First-principles data

crystal & space group & system & method & remark & formation energy [eV per atom] & experiment \\
\hline
Pb4Se5Sn & I4/mmm, tetragonal & - & LAK & doubtful: it includes the strain energy of another functional's geometry & -0.6 & - \\
Pb3S2Se & I4/mmm & - & DFT (LDA) & doubtful: it includes the strain energy of another functional's geometry & -0.5 & - \\
BaFe2S3 & Cmcm, orthorhombic & - & DFT (LDA) & - & -1.2 & - \\
C3N3Nb5Ta & Cm, monoclinic & - & DFT-r2SCAN & doubtful: it includes the strain energy of another functional's geometry & -0.9 & - \\
N2NbTa & Fdd2, orthorhombic & - & DFT-PBEsol & - & -1.3 & - \\
S4Se4Sn3V & P-3m1, trigonal & - & DFT-PBE & doubtful: it includes the strain energy of another functional's geometry & -0.3 & - \\
In2Ga2AsBi3 & R3m & - & LAK & doubtful: it includes the strain energy of another functional's geometry & -0.2 & - \\
C5Mo4Ti4 & Cm, monoclinic & - & DFT-r2SCAN & - & -0.6 & - \\
Se2TaTe2W & P-6m2, hexagonal & - & DFT-PBE & doubtful: it includes the strain energy of another functional's geometry & -0.5 & - \\
S5SeTi6 & P-6m2, hexagonal & - & DFT-PBEsol & - & -1.5 & - \\
Ga3Al2N3Sb2 & R3m & - & PET-OMat-S (machine-learned potential) & - & -0.3 & - \\
HfN2W & P-6m2, hexagonal & - & DFT-r2SCAN & - & -1.0 & - \\
Be2CoHf & Fm-3m, cubic & - & DFT-PBEsol & - & -0.2 & - \\
Cl6Li2Re & R-3, rhombohedral & - & rVV10 & not the ground state & -1.3 & - \\
Al2C3Cs3Nb & P-62m, hexagonal & - & SevenNet-l3i5 (machine-learned potential) & - & 0.4 & - \\
SSe3W2 & Pmm2, orthorhombic & - & DFT (LDA) & doubtful: it includes the strain energy of another functional's geometry & -0.7 & - \\
AgClINa & P4/mmm, tetragonal & - & DFT-PBE & - & -1.0 & - \\
LiMn2HgF7 & Imma & - & PBE+U & - & -2.6 & - \\
MgNb2O6 & P4_2/mnm, tetragonal & - & MACE-MPA-0 (machine-learned potential) & - & -2.8 & MgNb2O6 (Pbcn): formation enthalpy -2576 kJ/mol (powder, DSC heat of reaction of MgO with Nb2O5) \\
PtSe4Sn & P3m1, trigonal & - & PBE+D3(BJ) & - & -0.4 & - \\
SeTe2V3 & P-6m2, hexagonal & - & WC & doubtful: it includes the strain energy of another functional's geometry & -0.1 & - \\
O6PbSr2Ti & P4/mmm, tetragonal & - & SevenNet-0 (machine-learned potential) & - & -2.4 & - \\
SiTh & P6_3/mmc, hexagonal & started as wurtzite & MACE-MPA-0 (machine-learned potential) & - & -0.2 & SiTh (Pnma): formation enthalpy -30.6 kcal/mol, or -0.663 eV/atom (298 K) \\
Sr2PbNbO6 & P4/mmm & - & DFT (LDA) & - & -2.7 & - \\